{"formula": "monoclinic Mn3CuF8", "sg": "P2/m", "xc": "DFT (PBEsol)", "E_f [eV per atom]": -2.1}
{"formula": "Cu3TaSe3S", "sg": "R3m", "xc": "revPBE", "E_f [eV per atom]": -0.5}
{"formula": "tetragonal Ca2TiPbO6", "sg": "P4/mmm", "xc": "DFT (PBEsol)", "E_f [eV per atom]": -2.3}
{"formula": "YSi2NbO8", "sg": "I-4m2", "xc": "MACE-MPA-0+D3(BJ) (machine-learned potential)", "E_f [eV per atom]": -3.1}
{"formula": "La2CdGeO6", "sg": "P4/mmm", "xc": "PW91", "remark": "doubtful: it includes the strain energy of another functional's geometry", "E_f [eV per atom]": -2.2}
{"formula": "Ni2GeSi", "sg": "P21/m", "xc": "DFT (PBE)", "E_f [eV per atom]": -0.4}
{"formula": "theta-Ga2Cu", "xc": "rSCAN", "remark": "doubtful: it includes the strain energy of another functional's geometry", "E_f [eV per atom]": 0.0}
{"formula": "trigonal WSeTe", "sg": "P-3m1", "case": "P-3m1 order with 25% unlike pairs", "xc": "PET-OMat-S+D3(BJ) (machine-learned potential)", "E_f [eV per atom]": -0.3}
{"formula": "hexagonal SnGe", "sg": "P63/mmc", "xc": "r2SCAN meta-GGA", "E_f [eV per atom]": 0.3}
{"formula": "monoclinic RbLaAl2As2", "sg": "Pm", "xc": "PBE+D4", "E_f [eV per atom]": -0.4}
{"formula": "tetragonal SnGe5", "sg": "I-4m2", "xc": "PET-MAD-S 1.6 (machine-learned potential)", "E_f [eV per atom]": 0.0}
{"formula": "orthorhombic AsSbSeTe2", "sg": "Imm2", "xc": "PET-OMat-S (machine-learned potential)", "E_f [eV per atom]": 0.1}
{"formula": "rhombohedral CdHgZn3S5", "sg": "R3m", "xc": "r²SCAN+rVV10", "remark": "doubtful: it includes the strain energy of another functional's geometry", "E_f [eV per atom]": -0.8}
{"formula": "HfTi2NbN4", "sg": "P2/m", "xc": "r2SCAN meta-GGA", "remark": "doubtful: it includes the strain energy of another functional's geometry", "E_f [eV per atom]": -1.8}
{"formula": "CdI2-type HfSe2", "xc": "r2SCAN meta-GGA", "remark": "doubtful: it includes the strain energy of another functional's geometry", "E_f [eV per atom]": -1.5}
{"formula": "Ni4TiSiO8", "sg": "F-43m", "xc": "PBE+U", "E_f [eV per atom]": -2.2}
{"formula": "orthorhombic PdAuCu2Sn2", "sg": "Cmmm", "xc": "DFT (PBEsol)", "remark": "doubtful: it includes the strain energy of another functional's geometry", "E_f [eV per atom]": -0.2}
{"formula": "cubic SnGe7", "sg": "P-43m", "xc": "DFT (PBE)", "E_f [eV per atom]": 0.0}
{"formula": "rhombohedral ZnSiN2", "sg": "R3m", "xc": "PET-OMat-S (machine-learned potential)", "E_f [eV per atom]": -0.5}
{"formula": "Na2MgSi2O6", "sg": "R-3", "xc": "PBE+D4", "remark": "doubtful: it includes the strain energy of another functional's geometry", "E_f [eV per atom]": -2.4}
{"formula": "orthorhombic Li4SnS3O", "sg": "Cmc21", "xc": "SevenNet-l3i5 (machine-learned potential)", "E_f [eV per atom]": -1.2}
{"formula": "orthorhombic SnGeTe4", "sg": "Cmmm", "xc": "DFT (PBE)", "E_f [eV per atom]": 0.2}
{"formula": "inverse perovskite Sc3AlC", "xc": "DFT (PBE)", "E_f [eV per atom]": -0.6}
{"formula": "orthorhombic BaSi", "sg": "Cmcm", "xc": "PET-OMat-S (machine-learned potential)", "E_f [eV per atom]": -0.4, "experiment": "formation enthalpy = -100 kJ/mol (give or take 0.03, by Knudsen effusion)"}